DFT results

We ran PBEsol on BaSrO2(11-20) surface [P-6m2] (9.1-Å-thick slab) and found that its conduction band minimum below the vacuum level is 1.1 eV. We ran TM on a neutral hydrogen vacancy (V_H) in a sheet of LiH2N (48-atom supercell) and found that its conduction band minimum below the vacuum level is 3.4 eV. When Sr4Zn4Bi3AsF4 [I4mm] is calculated with PBEsol, the bulk modulus B is 48 GPa. When MgZnHg4Se6 [Cm] is calculated with HSE06, the me* is 0.07 mₑ. We ran PBEsol+DMFT on cobalt incorporated on the titanium sublattice (Co_Ti) in ZrTiTe4 [P2/m] (1 out of 4) and found that its largest persistent d-electron local moment in the paramagnet is 0.106 μ_B and its max. instantaneous d moment is 1.539 μ_B. We ran PBEsol+SOC on palladium incorporated on the gold sublattice (Pd_Au) (site 3 of 3) in NiAu3 [I4/mmm] (Pd doping level: 8.33%) and found that its maximum atom-resolved spin moment is 0.168 μ_B and its largest single-atom μ_orb (magnitude) is 0.031 μ_B. When the (11-20) surface of Nb4C2SiGe [P-6m2] (4.8 Å film) is calculated with HISS, the calculated band gap Eg is 0.0 eV. When Sr3PSb [Pmmn] is calculated with r2SCAN, the directionally averaged hole effective mass (harmonic mean) is 0.793 mₑ, the shear modulus (VRH average) is 22.94 GPa, the Young's modulus (Voigt–Reuss–Hill average) is 57.00 GPa, the Poisson's ratio (Voigt–Reuss–Hill average) is 0.242, the speed of sound (longitudinal, polycrystalline) is 4.108 km/s and the S-wave velocity of the polycrystalline material is 2.395 km/s. When Cr5Ir(110) surface [P4/mmm] (6.0-Å-thick slab) is calculated with PBEsol (remark: doubtful), the surface energy γ is 3.3 J/m2. When magnesium incorporated on the aluminum sublattice (Mg_Al) in AlVO4 [P2/c] (1 out of 4) is calculated with r2SCAN, the total spin magnetic moment of the cell is 1 μ_B and the maximum atom-resolved spin moment is 0.428 μ_B. When In4Se3S [P2/m] is calculated with r²SCAN+D3(BJ), the cell volume per atom is 29 A^3/atom. We ran HSE06+D3(BJ) on a neutral sulfur vacancy (V_S) (next to 1 Ta and 2 Ti) in TiSnTaS6 [Cm] (27-atom supercell) and found that its density of states within about 0.4 eV of the Fermi energy is 0.258 states/eV per atom. When a (110) thin film of Hf4C3N (parent-cubic {100} orientation, thickness of about 11 Å, with replacement of the outermost carbon by silicon) is calculated with r2SCAN, the workfunction is 4.4 eV. We ran SevenNet-0 (machine-learned potential) on Cd2Zn2Se3Te [R3m] and found that its enthalpy of formation is -0.6 eV/atom. We ran HSE06 on Ca4TiN4 [P-1] and found that its lattice parameter along the a axis is 5.966 Å, its b is 5.999 Å and its cell length c is 8.958 Å. Measurements on Ca4TiN4 (P-1) find a = 5.976, b = 6.013, c = 8.988 Å (crystal structure determination, on the paper's own axes). When a neutral copper vacancy (V_Cu) (next to 2 Ag, 5 Al and 5 Cu) in AgCu2Al5 [Cm] (24-atom supercell, elemental reference states) is calculated with r2SCAN, the formation energy is 0.8 eV. We ran r2SCAN on gallium incorporated on the platinum sublattice (Ga_Pt) in Pt2Cu3 [P42/m] (1 out of 12) and found that its substitution energy is -0.9 eV. When MnPd3Ga2(110) surface [P4/mmm] (8.9-Å-thick slab) is calculated with PET-OMat-S (machine-learned potential), the surface energy γ is 0.9 J/m2. We ran HSE03 on Ni3AgCu4 [Pmm2] (remark: doubtful) and found that its cell volume per atom is 13 A^3/atom. We ran r²SCAN+SOC on a neutral Sr interstitial in Sr3ScIn12 [P4/mmm] (32-atom cell, from the pure elements) (remark: doubtful: it includes the strain energy of another functional's geometry) and found that its formation energy is 0.4 eV. When B substituting for C (site 1 of 3) in Zr6C5O [C2/m] (1 in 20) is calculated with HSE06, the density of states within about 0.4 eV of the Fermi energy is 0.168 states/eV per atom. We ran WC on a neutral O interstitial in MgSc2GeO6 [R3] (40-atom cell) and found that its calculated widest band gap in the vicinity of the Fermi level is 4.034 eV and its calculated energy gap between occupied and unoccupied states is 4.034 eV. We ran r²SCAN+rVV10 on a neutral native oxygen interstitial (O_i) in BaH4O3 [Pmc21] (32-atom supercell) and found that its calculated widest band gap in the vicinity of the Fermi level is 4.455 eV and its calculated energy gap between occupied and unoccupied states is 4.455 eV. When the (11-20) surface of BeZn3Se4 [R3m] (3.9 Å film) is calculated with r²SCAN+rVV10, the calculated minimum direct band gap is 3.225 eV. We ran HSE06 on Sr substituting for K in K2Pt [Fm-3m] (1 in 16) and found that its substitution energy is -0.7 eV. We ran r2SCAN on Mg6Ir2Ag(11-20) surface [P-3m1] (6.8-Å-thick slab) and found that its average nearest-neighbor distance is 2.658 Å, its vertical distance between the film's topmost and bottommost nuclei is 5.037 Å and its shortest interatomic distance d_min is 2.538 Å. We ran r2SCAN on rhodium incorporated on the nickel sublattice (Rh_Ni) in B2 NiAl [Pm-3m] (1 out of 16) and found that its lattice parameter along the a axis is 2.873 Å, its average distance from the dopant site to its 8 nearest neighbors is 2.529 Å and its per-atom volume change ΔV/V0 is 0.931 %. When S substituting for O in a sheet of Sr2ZnO2I2 (1 in 8) is calculated with PBEsol, the conduction band minimum below the vacuum level is 3.6 eV. When NiLi6 [C2/m] is calculated with r2SCAN, the density of states within about 0.4 eV of the Fermi energy is 0.425 states/eV per atom. We ran r²SCAN+rVV10 on Pb substituting for Tl in PdAgTl2Cl6 [Fm-3m] (1 in 8) (remark: doubtful) and found that its substitution energy is 0.0 eV. We ran rev-vdW-DF2 on a neutral tantalum vacancy (V_Ta) (site 1 of 2) in Zr3Ta2AlC2 [P3m1] (32-atom supercell, elemental reference states) (remark: doubtful: it includes the strain energy of another functional's geometry) and found that its formation energy is 3.5 eV. When a (100) thin film of TiGeO4 (~9 Å thick, indexed on the ordered crystal's axes, outermost Ti replaced by Sn) is calculated with HSE06, the E_vac − E_VBM is 7.6 eV.